Simulation summary

crystal & symmetry & case & theory & result & expt. \\
\hline
As$_4$Sc$_5$Se & I4/m & - & r2SCAN & density 4.89 g/cm³; energy above competing phases -1 meV/atom; cohesive energy 5.10 eV/atom; states at Fermi level 0.21 per eV per atom & - \\
YCoC & P42/mmc & - & PBEsol, Reuss's bound at 300 K & Reuss bulk modulus at 300 K by PBEsol 139.9 GPa & - \\
SnMo4Tc2Se8 & P-1 & - & r2SCAN, of the electrons alone, at long wavelengths & refractive index 4.269; birefringence 0.149 & - \\
SrMo5O8 & P21/c & - & r2SCAN & bulk modulus 185 GPa & - \\
Fe$_2$MnO$_6$Ti & Pna2$_1$ & - & r2SCAN+U & bulk modulus 119 GPa & - \\
Al$_3$Ge$_2$ReRu$_2$ & P$\bar{4}$n2 & - & r2SCAN & volume 15.0 Å³/atom & - \\
GePtTe & P2$_1$3 & carriers: holes & PBEsol, with the gap widened to HSE06's & electronic permittivity with the gap widened to HSE06's 27.5; static permittivity with the gap widened to HSE06's 35.3 & - \\
zinc metaborate & I$\bar{4}$ & - & HSE06 & theoretical least direct gap 7.32 eV; density 4.32 g/cm³; energy above competing phases 50 meV/atom & ZnB2O4 (phase not stated): density = 4.2 g/cm³ (single crystal) \\
anti-CdI2-type Ti2O & P-3m1 & - & optB86b-vdW & density 5.13 g/cm³; energy above competing phases 26 meV/atom; states at Fermi level 0.34 per eV per atom & density = 5 g/cm³ (hexagonal, X-ray density) \\
calcium titanate & Pbcm & - & r2SCANh & volume 11.1 Å³/atom & CaTiO3 (Pnma): volume = 11.18 Å³/atom (diffraction) \\
Rb2Ge4O9 & P63/m & - & r2SCAN0 & electronic permittivity 2.82; lowest optical vibration at Γ 56 cm⁻¹; highest vibration at Γ, with the longitudinal shift 1002 cm⁻¹ & - \\
B$_2$O$_4$V & C2/c & - & r2SCAN & shear modulus 135 GPa; Young's modulus 333 GPa & - \\